First-principles data

## FeCrB8 (space group P2/m), +1.2% (001) biaxial strain
PBEsol results
mean atomic volume: 7 Å³ per atom

## rhombohedral antimony (space group R-3m)
PET-MAD-S 1.6 (machine-learned potential) results
lowest optical phonon frequency at Γ (imaginary shown as negative): 118.9 1/cm

## PtCo2RuSi8 (space group P4/mmm)
LDA results
average DOS within approximately ±0.4 eV of the Fermi level: 0.309 states/eV per atom

## MoW2O9 (space group P-3m1)
PBEsol results
ΔEf: -2.1 eV atom⁻¹

## PbGeCO6 (space group P2), at 2.5 GPa
PBE results
mean atomic volume: 14 Å³ per atom

## ZnPbSeTe (space group Fmmm), at 4 GPa
PBEsol results
average DOS within approximately ±0.2 eV of the Fermi level: 0.432 states/eV per atom

## C5Si (space group P3m1)
PBEsol results
mean atomic volume: 7 Å³ per atom

## chromium silicon telluride, nanosheet, in-plane strain: +3%, biaxial
HSE06 results
largest single-site spin moment (m_max): 3.476 μ_B

## AlBNP (space group Pmm2)
PBE results
average DOS within approximately ±0.2 eV of the Fermi level: 0.158 states/eV per atom
mean Fermi speed: 8.409 10⁵ m/s

## SnSiO4 (space group P2)
SevenNet-l3i5+D3(BJ) (machine-learned potential) results
ΔEf: -2.1 eV atom⁻¹

## ZnSn3O4 (space group Pmm2), Pmm2 chemical order, 45% hetero-pairs
PBE+D3(BJ) results
E_rel (reference: Pmm2 ordering, 35% unlike pairs): -0.001 meV atom⁻¹

## Al2Au2Th (space group P4/nmm), +0.75% (110) biaxial strain
r2SCAN results
lattice strain Δd/d0 of the (110) planes: -0.691 %

## Mo2S3Se (space group P3m1), +1.2% uniaxial strain along [1-100]
PBE+D3(BJ) results
directionally averaged hole effective mass (harmonic mean): 0.756 m₀
strain energy: 1.515 meV atom⁻¹
σ (uniaxial, tension positive): 2.402 GPa

## indium niobate (space group Cmmm), +1.2% (010) biaxial strain
PBEsol results
strain energy: 5.613 meV atom⁻¹
average in-plane stress (tensile positive): 6.264 GPa

## CuSiSb2 (space group P4/mmm)
PW91+SOC results
average DOS within approximately ±0.2 eV of the Fermi level: 0.518 states/eV per atom

## AlInP2 (space group P3m1), +0.5% (0001) biaxial strain
PBE+D3 results
mean atomic volume: 23 Å³ per atom

## Mo3TiS8 (space group P-6m2), -2% (0001) biaxial strain
PBE+D3(BJ) results
strain energy: 12.45 meV atom⁻¹
average in-plane stress (tensile positive): -5.657 GPa

## Li2Br3 (space group R-3c), at 4 GPa
PBEsol results
lattice parameter along the a axis: 6.540 angstrom
length of lattice vector c: 16.06 angstrom
ρ_calc: 4.247 g/cm^3
mean NN distance: 2.495 angstrom
shortest Br–neighbor distance in the first coordination shell: 2.495 angstrom
longest Br bond length in the first coordination shell: 2.621 angstrom

## YGaAl6N8 (space group Pm)
PET-OMAD-S (machine-learned potential) results
lowest optical phonon frequency at Γ (imaginary shown as negative): 87.93 1/cm

## Fe3Co2Ni7 (space group Amm2), +1% uniaxial strain along [001]
PBEsol results
mean atomic volume: 11 Å³ per atom

## Cd2SeTe (space group R3m), +1.5% (0001) biaxial strain
PBEsol results
calculated smallest direct gap: 0.208 eV

## Sn4S2SeTe (space group Pm), +0.5% (100) biaxial strain
GLLB-SC results
directionally averaged hole effective mass (harmonic mean): 0.441 m₀

## Sn2InHfBa (space group Cmmm)
PET-OMAD-S (machine-learned potential) results
remark: without LO-TO splitting
highest phonon wavenumber at q = 0 (without LO–TO splitting): 161 1/cm

## GeSi3O8 (space group C2/m), +1% biaxial strain in the (100) plane
rigid-ion Morse (force field) results
mean atomic volume: 9 Å³ per atom

## WC-type molybdenum mononitride (space group P-6m2)
PBE results
mean atomic volume: 10 Å³ per atom
observed: MoN (P63mc): volume 10.01 Å³/atom (diffraction)

## CuCoTi2 (space group P4/mmm), +1% (100) biaxial strain
SevenNet-0 (machine-learned potential) results
mean atomic volume: 14 Å³ per atom

## B2 ruthenium monosilicide, -1.5% (110) biaxial strain
PBEsol results
calculated band-gap energy: 0.0 eV
observed: unstrained RuSi (P213): band gap 0.26 eV (electrical transport)

## Ti2RuBiO6 (space group R3)
SevenNet-l3i5 (machine-learned potential) results
mean atomic volume: 12 Å³ per atom

## InAlPSb (space group P3m1), +1% biaxial strain in the (10-10) plane
PET-OMat-S (machine-learned potential) results
strain energy: 1.529 meV atom⁻¹
average in-plane stress (tensile positive): 0.877 GPa

## Sr3SSe2 (space group P-6m2)
r2SCAN+D4 results
effective mass of electrons: 0.65 m₀

## wurtzite CdS (space group P63mc), +2.25% shear strain between [11-20] and [0001]
PBE results
lowest optical phonon frequency at Γ (imaginary shown as negative): 44.31 1/cm

## HgPt5P (space group P4/mmm), +1.2% (001) biaxial strain
optB88-vdW results
average DOS within approximately ±0.2 eV of the Fermi level: 0.514 states/eV per atom